Calculations on CdAg₂Mg (space group Fm-3m) with DFT (r2SCAN) yield an a of 6.640 Å, a theoretical density of 7.996 g cm⁻³ and a mean nearest-neighbour distance of 2.875 Å. When CdAg2Mg (Fm-3m) is measured, a = 6.639 Å (diffraction). Calculations on GeSi₇ (space group R3) (-1% biaxial strain in the (0001) plane) with DFT (PBEsol) yield an a of 9.317 Å, a c-axis lattice parameter of 5.782 Å, a theoretical density of 3.086 g cm⁻³, a mean nearest-neighbour distance of 2.350 Å, a distance from silicon to the closest atom in its first coordination shell of 2.338 Å and a distance from Si to its farthest first-shell neighbor of 2.410 Å. With DFT (PBE), we obtain for SnCuAg₂ (space group Pm) an a of 5.161 Å, a unit-cell parameter b of 4.668 Å, a c-axis lattice parameter of 5.951 Å, a theoretical density of 9.223 g cm⁻³, a mean nearest-neighbour distance of 2.816 Å and a β (conventional cell) of 91.51 degrees. Calculations on PbAgAu₄La₂ (space group R-3m) with DFT (PBE) yield an a of 5.132 Å, a c-axis lattice parameter of 25.23 Å, a theoretical density of 11.95 g cm⁻³ and a mean nearest-neighbour distance of 3.071 Å.